Calculated properties

| Formula | Symmetry | Theory | Result | observed |
|---|---|---|---|---|
| cubic LiBa4Ta3O12 (lithium barium tantalum oxide) | No. 229 | r2SCAN meta-GGA | heat of formation -3.24 eV per atom | - |
| monoclinic Li4YSc3Te8 (lithium yttrium scandium telluride) | No. 12 | MS1 | reciprocal of the direction-averaged inverse hole effective mass 0.281 m_e | - |
| inverse Heusler Mn2CoGe | F-43m | DFT-LDA | magnetic moment 0.75 μB per atom | saturation moment per atom 0.7475 μB (polycrystal, 5 K, SQUID) |
| orthorhombic Cs-K-Mg-Pb compound CsKMgPb | No. 40 | PET-OMAD-S (machine-learned potential) | Hill shear modulus 5.94 GPa; Hill Young's modulus EH 15.00 GPa; relative energy E_rel (reference: P21/m structure) 3.71 meV per atom; Poisson's ratio (Voigt–Reuss–Hill average) 0.264; polycrystalline longitudinal sound velocity 2.183 km/s; speed of sound (shear waves, polycrystal) 1.236 km/s | - |